{"formula": "lithium niobium sulfide (Li₃NbS₄)", "sg": "P4̄3m, No. 215", "xc": "HSE06@PBE", "calculated widest gap near the Fermi level [eV]": 4.061, "calculated gap between filled and empty levels [eV]": 4.061}
{"formula": "sodium iron oxide (Na₄FeO₄)", "sg": "P1̄, No. 2", "case": "Mg dopant on a Na site (site 3 of 4), x_Mg = 12.5%", "xc": "PBE0", "remark": "doubtful", "calculated widest gap near the Fermi level [eV]": 2.364}
{"formula": "ordered Sc₀.₂₅Al₀.₇₅N", "sg": "Pm3̄m, No. 221", "case": "O dopant on a N site (next to 6 Al), x_O = 6.25%", "xc": "vdW-DF-C09", "calculated widest gap near the Fermi level [eV]": 2.225, "calculated gap between filled and empty levels [eV]": 0.000}
{"formula": "MgZnSiO₄", "sg": "Imma, No. 74", "case": "Sb dopant on a Mg site, 1 of 4 replaced", "xc": "AM05", "calculated widest gap near the Fermi level [eV]": 1.043, "calculated gap between filled and empty levels [eV]": 0.218}
{"formula": "HfZr3O8", "sg": "Pmm2", "xc": "DFT (LDA)", "calculated widest gap near the Fermi level [eV]": 4.072, "calculated gap between filled and empty levels [eV]": 4.072}
{"formula": "ordered Cd₀.₅Zn₀.₅Se", "sg": "P3m1, No. 156", "measured": "Cd0.5Zn0.5Se (alloy, F-43m): band gap = 2.1 eV (experimental value quoted from Adachi's 2009 compilation)", "xc": "PBE+D3", "calculated widest gap near the Fermi level [eV]": 0.809, "calculated gap between filled and empty levels [eV]": 0.809}
{"formula": "titanium vanadium molybdenum oxide (TiV₂MoO₁₀)", "sg": "P4, No. 75", "xc": "HSEsol", "calculated widest gap near the Fermi level [eV]": 2.472, "calculated gap between filled and empty levels [eV]": 2.472}
{"formula": "BN", "sg": "F4̄3m, No. 216", "measured": "band gap = 6.2 eV (zincblende, 298 K)", "xc": "hybrid DFT (HSE06)", "calculated widest gap near the Fermi level [eV]": 5.806, "calculated gap between filled and empty levels [eV]": 5.806}
{"formula": "Cd₂ZnSeTe₂", "sg": "Imm2, No. 44", "case": "Cu dopant on a Zn site, 1 of 5 replaced", "xc": "r²SCAN0", "calculated widest gap near the Fermi level [eV]": 1.438, "calculated gap between filled and empty levels [eV]": 0.814, "net spin moment of the cell [μB]": 1, "largest spin moment on one atom [μB]": 0.095}
{"formula": "sodium tantalum niobium oxide (Na₂TaNbO₆)", "sg": "R3, No. 146", "case": "Zn dopant on a Na site (site 2 of 2), 1 of 6 replaced", "xc": "DFT-PBE", "calculated widest gap near the Fermi level [eV]": 2.561, "calculated gap between filled and empty levels [eV]": 0.000}
{"formula": "yttrium aluminum nitride (YAl₃N₄)", "sg": "C2/m, No. 12", "case": "Ga dopant on an Al site (6-fold site), 1 of 12 replaced", "xc": "HSE06@PBE", "calculated widest gap near the Fermi level [eV]": 3.159, "calculated gap between filled and empty levels [eV]": 3.159}
{"formula": "rubidium tantalum oxide (Rb₃TaO₈)", "sg": "I4̄2m, No. 121", "case": "neutral O vacancy (site 1 of 2), cell size N_atoms = 24", "xc": "HSE06@PBE", "calculated widest gap near the Fermi level [eV]": 5.352, "calculated gap between filled and empty levels [eV]": 5.352}
{"formula": "gallium indium nitride (Ga₂InN₃)", "sg": "P3m1, No. 156", "case": "neutral Ga vacancy (site 2 of 2), cell size N_atoms = 24", "xc": "PBE+D3", "remark": "doubtful: the moment doesn't fit the electron count, so bands are partly filled on this k-mesh", "calculated widest gap near the Fermi level [eV]": 0.255, "calculated gap between filled and empty levels [eV]": 0.000}
{"formula": "ReNCl4", "sg": "I4", "case": "C substituting for N, 1 in 4", "xc": "hybrid DFT (HSE06)", "calculated widest gap near the Fermi level [eV]": 0.541, "calculated gap between filled and empty levels [eV]": 0.000, "net spin moment of the cell [μB]": 1, "largest spin moment on one atom [μB]": 0.255}
{"formula": "yttrium scandium indium nitride (YScInN₃)", "sg": "P3m1, No. 156", "case": "neutral In on the Sc site, cell size N_atoms = 24", "xc": "hybrid DFT (HSE06)", "calculated widest gap near the Fermi level [eV]": 2.537, "calculated gap between filled and empty levels [eV]": 2.537}
{"formula": "Mg₃SSe₂", "sg": "I4̄m2, No. 119", "xc": "DFT-PBEsol", "calculated widest gap near the Fermi level [eV]": 2.663, "calculated gap between filled and empty levels [eV]": 2.663}
{"formula": "magnesium tantalum niobium oxide (MgTaNbO₆)", "sg": "P4₂nm, No. 102", "case": "neutral Ta on the Nb site, cell size N_atoms = 36", "xc": "HSE06@PBE", "calculated widest gap near the Fermi level [eV]": 4.457, "calculated gap between filled and empty levels [eV]": 4.457}
{"formula": "3C-AlN", "case": "Sc dopant on an Al site, 1 of 27 replaced", "measured": "undoped AlN (zincblende, F-43m): band gap = 5.34 eV", "xc": "DFT (r2SCAN)", "calculated widest gap near the Fermi level [eV]": 3.892, "calculated gap between filled and empty levels [eV]": 3.892}
{"formula": "hafnium tin oxide (HfSnO₄)", "sg": "Cmmm, No. 65", "xc": "HSE06@PBE", "calculated widest gap near the Fermi level [eV]": 3.886, "calculated gap between filled and empty levels [eV]": 3.886}
{"formula": "willemite-II Si₃N₄", "case": "Ge dopant on a Si site, 1 of 12 replaced", "measured": "undoped Si3N4 (amorphous): band gap = 5.0 eV (approximate value)", "xc": "HSE06@PBE", "calculated widest gap near the Fermi level [eV]": 5.278, "calculated gap between filled and empty levels [eV]": 5.278}
{"formula": "NaMgBO3", "sg": "C2/c", "case": "Ge substituting for B, 16.7% Ge", "xc": "PBE0@PBE", "remark": "doubtful", "calculated widest gap near the Fermi level [eV]": 2.703}
{"formula": "W3MoS4Se4", "sg": "Pmm2", "xc": "hybrid DFT (HSE06)", "remark": "doubtful: the step to a band edge, which was taken from another method's bands, may not hold here", "calculated widest gap near the Fermi level [eV]": 1.383, "calculated gap between filled and empty levels [eV]": 1.383}
{"formula": "ordered Sn₀.₂Ge₀.₂Si₀.₆", "sg": "Cm, No. 8", "xc": "DFT-PBEsol", "calculated widest gap near the Fermi level [eV]": 0.361, "calculated gap between filled and empty levels [eV]": 0.361}
{"formula": "Na₄TlCl₄Br", "sg": "R3̄m, No. 166", "case": "neutral Br on the Cl site (next to 3 Na and 3 Tl), cell size N_atoms = 30", "xc": "DFT-PBEsol", "calculated widest gap near the Fermi level [eV]": 3.329, "calculated gap between filled and empty levels [eV]": 3.329}